Q: What does r2SCAN meta-GGA give for LaNiRuGe2 (P4/nmm)?
A: The DOS within ~0.2 eV of EF is 0.520 states/eV per atom.

Q: What does HSE06 hybrid DFT give for HgBaAsF (P4/nmm, No. 129) (pressure: 4.5 GPa)?
A: The volume is 22 Å³/atom.

Q: What does rVV10 give for TiZrTaSe6 (P3m1) (-1.5% biaxial strain in the (0001) plane)?
A: The computed electronic band gap is 0.0 eV.

Task: estimate the r²SCAN+rVV10 result for Al₂MoTi₃ (P-3m1, No. 164) (uniaxial [0001] strain of +0.75%) (remark: doubtful: the average over energy may be far from the value at the Fermi level itself, and can even change the other way).
Answer: DOS within ~0.2 eV of EF 0.404 states/eV per atom

Task: estimate the HSE06 hybrid DFT result for SnBeLi₂Se₄ (I-4, No. 82) (pressure: 0.5 GPa).
Answer: volume 23 Å³/atom

Q: What does HSE06 hybrid DFT give for BaLi₂GeSTeSe₂ (Cm, No. 8)?
A: The density is 4.222 g/cm³, the mean nearest-neighbor separation is 2.480 Å, the a-axis lattice constant is 8.680 Å, the lattice parameter b is 9.763 Å, the c lattice constant is 6.510 Å and the angle β between the conventional lattice vectors a and c is 129.5 °.

Q: What does r2SCAN meta-GGA give for SnZnSe (R3m, No. 160) (remark: doubtful: it relaxed to a cell whose proportions differ from the given one's by over 8%)?
A: The formation enthalpy is 0.2 eV atom⁻¹.

Q: What does DFT-LDA give for PdPt₂Se₆ (P-31c, No. 163)?
A: The computed electronic band gap is 0.0 eV.

Q: What does r2SCAN meta-GGA give for Mn₃As (P6₃22, No. 182) (remark: not the ground state)?
A: The net magnetic moment μ is 3.1 μ_B/atom.

Task: estimate the r²SCAN+rVV10+SOC result for Nb3Ru5Ni4 (Pmmm).
Answer: volume 13 Å³/atom

Q: What does r2SCAN meta-GGA give for PtPd₂Ti₃Ge₂Si (Amm2, No. 38)?
A: The volume is 15 Å³/atom.

Q: What does PBEsol+DMFT give for Rh₇Si (Fm-3m, No. 225)?
A: The maximum PM-phase persistent d-shell moment is 0.128 Bohr magnetons, the maximum equal-time d-shell moment is 1.330 Bohr magnetons and the quasiparticle mass enhancement is 1.189.

Q: What does r2SCAN meta-GGA give for CoNi2Ag3In6 (Pm)?
A: The formation enthalpy is 0.0 eV atom⁻¹.

Task: estimate the MGGAC result for Be2Mg3Se2Te3 (R3m).
Answer: computed Eg (direct) 2.823 eV

In experiments on MgGeO3 (C2/c), the volume is 10.88 Å³/atom (293 K, diffraction).
Q: What does r²SCAN+D3(BJ) give for magnesium metagermanate (P4mm, No. 99)?
A: The volume is 11 Å³/atom.

Task: estimate the GGA-PBEsol result for SnIn₂BaO₆ (R-3, No. 148) (cell parameters taken from SrIn₂SnO₆) (remark: doubtful).
Answer: harmonic mean of the directional hole effective masses 1.840 m_0

Q: What does optPBE-vdW give for C12H4I4O2S4 (P-1) (at 8 GPa)?
A: The lowest optical phonon frequency at Γ (imaginary shown as negative) is 56.21 cm-1.

Task: estimate the GGA-PBEsol result for Ni₂TiSi₃ (R3m, No. 160) (pressure: 1.5 GPa).
Answer: DOS within ~0.2 eV of EF 0.295 states/eV per atom

Task: estimate the GAM result for FePSe (P2₁/c, No. 14) (uniaxial [001] strain of -1.5%).
Answer: CBM effective mass 2.07 m_0

Task: estimate the PET-OMat-S (machine-learned potential) result for AuMo₄ (Fmmm, No. 69).
Answer: volume 16 Å³/atom

Q: What does rev-vdW-DF2 give for MgPt4PdSb (P4/mmm) (+1.5% biaxial strain in the (001) plane, other dimensions held)?
A: The DOS within ~0.2 eV of EF is 0.398 states/eV per atom.

Q: What does PET-MAD-S 1.6 (machine-learned potential) give for HfAg₃LiTe₄ (P-43m, No. 215)?
A: The longitudinal sound velocity vl (polycrystalline) is 2.714 km s⁻¹, the polycrystalline shear wave velocity is 1.390 km s⁻¹ and the elastic-constant Debye temperature TD is 148.3 K.

Q: What does r²SCAN+D3(BJ) give for HfTiSnS6 (R-3) (R-3 order with 100% unlike pairs)?
A: The formation enthalpy is -1.3 eV atom⁻¹.

Task: estimate the HSE06 hybrid DFT result for GaAl₂P₂As (I4mm, No. 107) (+1.5% isotropic strain within the (110) plane).
Answer: DOS within ~0.2 eV of EF 0.319 states/eV per atom

Experimentally, unstrained SrHfO3 (cubic perovskite, Pm-3m) has a band gap of 6.1 eV.
Q: What does GGA-PBEsol give for tetragonal SrHfO3 (I4/mcm) (-0.75% uniaxial strain along [110])?
A: The computed electronic band gap is 4.1 eV.

In experiments on unstrained MgGeP2 (sphalerite, F-43m), the band gap is 2.0 eV.
Q: What does HSE12 give for chalcopyrite magnesium germanium phosphide (+3% isotropic strain within the (001) plane)?
A: The computed Eg (direct) is 2.055 eV and the median of the energy distribution of optical transitions is 5.243 eV.

Q: What does r2SCAN meta-GGA give for W2AlInS8 (Cm)?
A: The volume is 20 Å³/atom.

Task: estimate the AM05 result for CrVO4-type indium vanadate.
Answer: CBM effective mass 2.13 m_0

Q: What does PET-OMat-S (machine-learned potential) give for NiRu₂Co (P4/mmm, No. 123)?
A: The incompressibility is 238 GPa.

Q: What does GGA-PBEsol give for CrZr₂Hf₂N₅ (Immm, No. 71) (NM calculation)?
A: The volume is 11 Å³/atom.

Q: What does PET-OMAD-S (machine-learned potential) give for Ni₂Ir₄W₅Mo (Cm, No. 8) (+1.2% isotropic strain within the (001) plane)?
A: The volume is 14 Å³/atom.

Task: estimate the HSE06 hybrid DFT result for Cu₄Ni₃Ir (Cmm2, No. 35).
Answer: net magnetic moment μ 0.4 μ_B/atom